wurtzstannite Cu₂ZnSnS₄; TASK; calculated bandgap energy: 0.90 eV
triclinic H3 Se2 in #1, under 3 GPa; HSE06+D3; calculated bandgap energy: 2.99 eV
sulvanite Cu₃NbS₄; DFT-HSE06; calculated bandgap energy: 2.65 eV
orthorhombic Cd2 La1 N1 Si1 in #63; DFT-HSE06; calculated bandgap energy: 0.00 eV
monoclinic Ge1 Hf1 N2 O1 in #9, biaxially strained by -1% in the (001) plane; ωB97X; calculated bandgap energy: 9.27 eV
orthorhombic Bi1 Ga2 Mn1 O8 in #65; r²SCAN+rVV10; calculated bandgap energy: 0.00 eV
Cu3N in Pm-3m, +3.6% shear strain between [001] and [110]; DFT-PBEsol; calculated bandgap energy: 0.00 eV [experiment: unstrained Cu3N (anti-ReO3, Pm-3m): optical gap 1.92 eV (UV-vis absorption)]
rhombohedral Ag1 Ga1 Se2 in #166; DFT (LDA); calculated bandgap energy: 0.00 eV [experiment: Ag1 Ga1 Se2 (chalcopyrite, I-42d): band gap 1.83 eV (300 K)]
monoclinic CH₇P₇S₄ in #7; r²SCAN+rVV10; calculated bandgap energy: 1.16 eV
MgTe in F-43m; B3PW91; calculated bandgap energy: 3.65 eV [experiment: band gap 3.5 eV (quoted in the Experimental column of Table 1)]
trigonal Al2 Hf6 O1 in #164; vdW-DF3-opt1; calculated bandgap energy: 0.00 eV
trigonal C4 Si1 Ta2 W1 in #156, biaxially strained by +2.25% in the (0001) plane; DFT-HSE06; calculated bandgap energy: 0.00 eV